Computed values

We ran PBEsol on the neutral C vacancy (4-fold site) in NbSiC$_{2}$ (P6$_{3}$mc) (32-atom cell, μ$_{i}$ = μ$_{i}$(pure element)) (remark: doubtful: it includes the strain energy of another functional's geometry) and found that its formation energy is 0.38 eV. We ran PBE+D3(BJ) on the neutral Se vacancy (site 2 of 4) in MoSSe (P3m1) (36 atoms per supercell) and found that its mean outward shift of the defect site's first shell of neighbours is -0.030 Å and its largest shift of a host atom is 0.033 Å. When the neutral O vacancy (site 1 of 9) in lanthanum yttriate (P1) (30 atoms per supercell) is calculated with PBE, the mean outward shift of the defect site's first shell of neighbours is 0.119 Å and the largest shift of a host atom is 0.206 Å. We ran EAM (force field) on TiCu (P-6m2) (remark: doubtful: it relaxed to a cell whose proportions differ from the given one's by over 8%) and found that its elastic constant C44 is 37.03 GPa. When the (110) facet of CsCl-type LiPd (film thickness 8.3 Å) is calculated with revPBE, the surface energy is 0.85 J/m². We ran PBEsol on the (100) surface of InGa2Sb3 (I-4m2) (6.6 Å film) and found that its surface energy is 0.53 J/m². When the (110) facet of rock-salt lead(II) selenide (Fm-3m) (film thickness 17.4 Å) is calculated with PBE, the ionization energy is 4.46 eV. When a W-on-Cr substitution in BaSrCr$_{2}$O$_{6}$ (Fm-3m) (1/8 substitution) is calculated with PBEsol, the lattice constant a is 7.744 Å, the mean distance from the doped site to its 6 nearest neighbours is 1.921 Å and the change in volume per atom is 2.498 %. When Al substituting for Ge (6-fold site) in Ge3Si3N8 (Imm2) (1 in 6) is calculated with PBEsol, the calculated widest gap near the Fermi level is 2.261 eV and the calculated gap between filled and empty levels is 0.000 eV. When platinum ditelluride (C2/m) is calculated with PBE+D3(BJ), the density of states within about 0.4 eV of the Fermi level is 0.385 states/eV per atom, the Drude plasma energy (mean over directions) is 4.930 eV and the resistivity times mean free path, ρλ (mean over directions) is 15.66 10⁻¹⁶ Ω m². Measurements on PtTe2 (P-3m1) find a plasma energy of 3.43 eV (in the basal plane, 10 K, Drude-Lorentz fit to infrared conductivity). We ran PBEsol on the neutral Ga vacancy (site 1 of 3) in ordered In$_{0.5}$Ga$_{0.5}$N (Cm) (36 atoms per supercell) and found that its calculated gap between filled and empty levels is 0.000 eV. When Co$_{3}$PdAg$_{5}$Sn$_{3}$ (P3m1) is calculated with MACE-MPA-0 (machine-learned potential), the shear modulus (Hill average) is 11.25 GPa, the Young's modulus (Hill average) is 32.45 GPa, the elastic constant C11 is 145.1 GPa, the elastic constant C12 is 95.99 GPa, the elastic constant C13 is 66.22 GPa and the elastic constant C33 is 113.1 GPa. When the (11-20) facet of MgBeO$_{2}$ (P3m1) (film thickness 7.5 Å) is calculated with HSE06@PBE, the calculated band gap is 5.02 eV. We ran PBE on cubic lithium sulphide and found that its lattice constant a is 5.726 Å, its density is 1.625 g/cm³, its mean distance to the nearest neighbour is 2.479 Å and its shortest distance between two atoms is 2.479 Å. Measurements on Li2S (Fm-3m) find a = 5.719 Å (fluorite) and a density of 1.66 g/cm³. We ran r2SCAN on the (110) surface of NbFeSb (F-43m) (8.3 Å film) and found that its calculated band gap is 0.00 eV. Experiment gives bulk NbFeSb (F-43m) a band gap of 0.41 eV (room-temperature FTIR reflectance). When Ag$_{3}$Au$_{2}$CuSn$_{6}$ (R-3) is calculated with PET-OMAD-S (machine-learned potential), the elastic constant C44 is 26.68 GPa, the highest zone-centre vibration of the computed cell is 185.2 cm⁻¹, the Poisson's ratio (Hill average) is 0.373, the longitudinal speed of sound in a polycrystal is 3.271 km/s, the transverse speed of sound in a polycrystal is 1.473 km/s and the elastic Debye temperature is 176.9 K.